Calculated properties

| crystal | space group | case | experiment | theory | remark | result |
|---|---|---|---|---|---|---|
| ordered Hf0.25Zr0.75O2 | P-42m | - | - | vdW-DF | - | formation energy per atom -3.6 eV per atom |
| Mg2SnSiN4(1 0 0) surface | I-4 | 7.1 Å film | - | PBE+D3 | doubtful: it includes the strain energy of another functional's geometry | surface energy per unit area 3.1 J m⁻² |
| ordered Cd0.5Zn0.5O(11-20) surface | P3m1 | 6.9 Å film | - | WC | doubtful: it includes the strain energy of another functional's geometry | surface energy per unit area 0.7 J m⁻² |
| CsRbK2Nb4O12 | I4/mmm | - | - | PBEsol | - | effective mass of electrons 0.38 m_e |
| Sn4HfGe3N8 | Pm | - | - | mBJ | - | hole effective mass mh* harmonically averaged over directions 0.552 m_e |
| 2H-moly disulfide | - | As_S defect, under +3.6% of biaxial strain in the (0001) plane, 1 in 16 | - | PBEsol | - | computed energy of the lowest unoccupied state relative to the highest occupied state 0.000 eV |
| Zn3SSeTe(0 1 0) surface | Cm | 4.1 Å film | - | HSE06@PBE | - | computed minimum direct band gap 3.482 eV |
| Ti8C5 | R-3m | N_C defect (site 3 of 3), 1 in 10 | - | SevenNet-l3i5 (machine-learned potential) | - | energy of substitution -1.6 eV |
| disodium trisulfide | Cmc21 | - | Na2S3 (phase not stated): formation enthalpy -103.4 kcal/mol (298 K) | PBEsol | - | formation energy per atom -0.7 eV per atom |
| In3Al2GaN6 | P31m | - | - | PET-OMAD-S (machine-learned potential) | - | bulk modulus B0 156 GPa |
| ordered Sn0.5Ge0.5O2(1 0 0) surface | I-4m2 | 5.9 Å film | - | PBE | - | surface energy per unit area 0.8 J m⁻² |
| vacancy-ordered double perovskite rubidium hexachlorotellurate(IV) | - | - | formation enthalpy -1237 kJ/mol, or -1.425 eV/atom (single crystal, 298 K) | PBE | - | formation energy per atom -1.3 eV per atom |
| titanium orthosilicate(1 0 0) surface | Cmmm | 15.6 Å film | - | HSE06 | - | electron affinity (EA) 6.2 eV |
| zinc-blende HgSe | F-43m | - | volume 28.15 Å³/atom (diffraction) | LDA | - | V/N 28 Å^3/atom |
| MoW2Sn6 | C222 | - | - | PBE | - | shear modulus (VRH average) 68.41 GPa; E_Hill 174.3 GPa; ω_max(Γ) of the simulation cell 205.2 cm^-1; E_mix (ref. MoSn2 and WSn2, both P6222) -2.833 meV/atom; Poisson's ratio from the Hill-averaged bulk and shear moduli 0.274; polycrystalline longitudinal sound velocity 4.489 km s⁻¹ |
| r-BN | R3m | sheet, 1 layer | BN (cubic, F-43m): electron affinity -0.3 eV | PBE0@PBE | - | electron affinity (EA) 0.7 eV |
| β-Si3N4 | P63/m | (0001) surface, 7.3 Å film | - | optB88-vdW | - | valence band maximum below the vacuum level 6.0 eV |
| Sn2SiGeO8 | P1 | - | - | PBE | - | mass density 3.434 g cm⁻³; avg. NN distance rNN 1.794 angstrom; length of lattice vector a 5.302 angstrom; lattice parameter b 5.311 angstrom; unit-cell parameter c 9.222 angstrom; average bond length from Si to its 4 closest atoms 1.640 angstrom |
| NaTaN2 | R-3m | - | - | r²SCAN | - | formation energy per atom -1.2 eV per atom |
| rhombohedral germanium(II) selenide | R3m | free-standing 2D crystal, 2 layers | GeSe (Pnma): electron affinity 4.27 eV (ionisation energy less the band gap) | r²SCAN | doubtful | electron affinity (EA) 3.4 eV |
| Ag3Ge | P-6m2 | (11-20) surface, 4.3 Å film | - | LDA | doubtful | mean density of states in a window of roughly ±0.2 eV centred on EF 0.318 states/eV per atom |
| Ni | Fm-3m | (111) surface, 14.0 Å film | - | PBEsol | - | avg. NN distance rNN 2.435 angstrom; vertical distance between the film's topmost and bottommost nuclei 11.94 angstrom; shortest interatomic contact 2.427 angstrom |
| NbMoN2 | P63/mmc | (11-20) surface, 7.2 Å film | - | PBEsol | - | computed Eg 0.0 eV |
| L12 Zr3Al(1 1 1) surface | - | 7.6 Å film | - | PBEsol | - | mean density of states in a window of roughly ±0.2 eV centred on EF 1.808 states/eV per atom |